Crystal; Space group; Theory; Volume per atom [Å^3/atom]; measured
rock-salt CaO; Fm-3m; PET-MAD-S 1.6 (machine-learned potential); 14; volume = 13.92 Å³/atom (300 K, diffraction)
LaNiBN; P4/nmm; PET-OMat-S (machine-learned potential); 13; volume = 13.29 Å³/atom (diffraction)